crystal, symmetry, system, theory, remark, result, experiment
In2GaSbN4, "Cm, monoclinic", on the lattice of In2GaAlN4, PBE, -, mean distance to the nearest neighbour 2.018 Å; mean distance from the Sb site to its 4 nearest neighbours 2.276 Å, -
Ga6N5As, P3m1, -, MACE-MPA-0 (machine-learned potential), without LO-TO splitting, top optical phonon 656 cm-1, -
Li4NaF5, I4/mmm, -, PBEsol, -, volume 9.1 Å³/atom, -
Hf4AgZnAl6, "C2/m, monoclinic", +3% shear strain between [010] and [100], PBEsol, -, density of states within about 0.4 eV of the Fermi level 0.561 states/eV per atom; energy relative to the unstrained cell 4.192 meV/atom; shear stress 2.662 GPa, -
TlInZr2O6, Amm2, -, MACE-MPA-0 (machine-learned potential), -, energy of formation -2.39 eV/atom, -
La2TlCoO6, P21/c, -, r2SCAN, -, largest spin moment on one atom 3.000 μB, -
CrTiCN, R3m, +1% biaxial strain in the (0001) plane, WC, not the ground state, net moment 0.44 μB/atom, -
Ca3VO4, "Pm-3m, cubic", -, r2SCAN, -, energy of formation -2.90 eV/atom, -
Zn2SnGeO6, "R3, rhombohedral", +2.4% biaxial strain in the (0001) plane, LDA, -, "mean in-plane stress, positive in tension 9.624 GPa", -
R8 Si, R-3, -, PBE, -, volume 18.2 Å³/atom, Si (Fd-3m): volume 20.02 Å³/atom (diffraction)
AuCoAs, "P-62m, hexagonal", at 7.5 GPa, r2SCAN, -, net moment 0.52 μB/atom, -
TaZrCN, "P3m1, trigonal", -, PBEsol, -, density of states within about 0.2 eV of the Fermi level 0.710 states/eV per atom; mean Fermi velocity 2.931 10⁵ m/s; shear modulus (Hill average) 134.7 GPa; Young's modulus (Hill average) 346.0 GPa; elastic constant C11 484.6 GPa; elastic constant C12 168.5 GPa, -
Pb2HfTiO6, "Pmm2, orthorhombic", +1% biaxial strain in the (100) plane, PBEsol, -, "energy relative to the unstrained cell 1.613 meV/atom; mean in-plane stress, positive in tension 2.160 GPa", -
soda niter (sodium nitrate), -, at 6 GPa, PBE, without LO-TO splitting, top optical phonon 1415 cm-1, "NaNO3 (R-3c): highest zone-centre phonon 1384 cm⁻¹ (powder, film, micro-Raman)"
NbSSe, -, "isolated sheet, +1% biaxial strain in its plane", PBEsol, -, "density of states within about 0.2 eV of the Fermi level 0.909 states/eV per atom; energy relative to the unstrained cell 2.520 meV/atom; mean in-plane stress, positive in tension 1.339 N/m", -
WZrS3Se, "P3m1, trigonal", -2.4% biaxial strain in the (0001) plane, r²SCAN+rVV10, doubtful, density of states within about 0.2 eV of the Fermi level 0.192 states/eV per atom, -
TiTaAl6, Cmmm, -2% biaxial strain in the (001) plane, PET-MAD-S 1.6 (machine-learned potential), -, volume 15.1 Å³/atom, -
Al6P5As, "Cm, monoclinic", -, PBE, -, energy of formation -0.33 eV/atom, -
CsCaHfNbO6, "F-43m, cubic", -, PBEsol, -, density 6.578 g/cm³; mean distance to the nearest neighbour 2.185 Å; lattice constant a 8.172 Å; mean distance from the Cs site to its 12 nearest neighbours 2.889 Å, -
GaBP2, "R3m, rhombohedral", -1% uniaxial strain along [0001], PBE, -, volume 16.0 Å³/atom, -
SnPt2S3Se3, "P3m1, trigonal", "+1.5% uniaxial strain along [11-20], other dimensions held", rev-vdW-DF2, -, "energy relative to the unstrained cell 2.211 meV/atom; uniaxial stress, positive in tension 2.317 GPa", -
NbMoCo6, "P-6m2, hexagonal", -, PET-OMat-S (machine-learned potential), -, energy of formation -0.12 eV/atom, -
CoNi4Si10, "R-3m, rhombohedral", -2.25% uniaxial strain along [0001], r2SCAN, -, "density of states within about 0.4 eV of the Fermi level 0.195 states/eV per atom; energy relative to the unstrained cell 6.308 meV/atom; uniaxial stress, positive in tension -7.069 GPa", -
molybdenum disulfide, -, "isolated sheet, -1.2% biaxial strain in its plane", LDA, -, mean electron mass 0.48 m_e, -